First-principles data

crystal, space group, system, expt., theory, volume [Å³ per atom]
LaZrCo2Ge2, P-3m1, -, -, DFT (r2SCAN), 18
RuTa₄W, P4/mmm, -, -, DFT-PBEsol, 17
In₄PtRh, P4/mmm, superlattice with 1/1 periodicity, -, MACE-MPA-0 (machine-learned potential), 22
ordered In₀.₅Ga₀.₂₅Al₀.₂₅Sb₀.₅As₀.₅, Cm, superlattice with 4/4 periodicity, -, PET-OMAD-S (machine-learned potential), 28
NiAs-type SeTi, -, -, volume 17.06 Å³/atom (diffraction), PET-OMat-S (machine-learned potential), 17
AuCaCuSn₂, P2/m, superlattice with 1/1 periodicity, -, PET-MAD-S 1.6 (machine-learned potential), 23
L10 CoNi, P4/mmm, 1 + 1 superlattice, -, MACE-MPA-0 (machine-learned potential), 11
AgAuBaCuPt₂, Pma2, superlattice with 2/2 periodicity, -, hybrid DFT (HSE06), 20
ordered Zr₀.₅Ti₀.₅Te, P-6m2, superlattice with 4/4 periodicity, -, DFT (r2SCAN), 23
CHf₂, P-3m1, -, -, DFT (r2SCAN), 16
rock-salt ZrN, Fm-3m, -, volume 11.99 Å³/atom (diffraction), vdW-DF3-opt2, 12
chalcopyrite-type P₂SiZn, -, -, -, DFT (r2SCAN), 19
A15 GeMo₃, -, -, -, LAK, 16
Eu4Bi2O, I4/mmm, -, -, SevenNet-l3i5 (machine-learned potential), 30
TaTiW₂, Pmma, superlattice with 2/2 periodicity, -, DFT-PBEsol, 16
Mo2AsP, Pmm2, 1 + 1 superlattice, -, DFT-PBEsol, 15